Benchmark for K2CuTaSe4 (Fddd)

Volume: lab: 28.92 Å³/atom (293 K, diffraction) | calculated: r2SCAN+rVV10 28.46 Å³/atom; r2SCANh 29.61 Å³/atom; HSE06 30.3 Å³/atom; r²SCAN 29.53 Å³/atom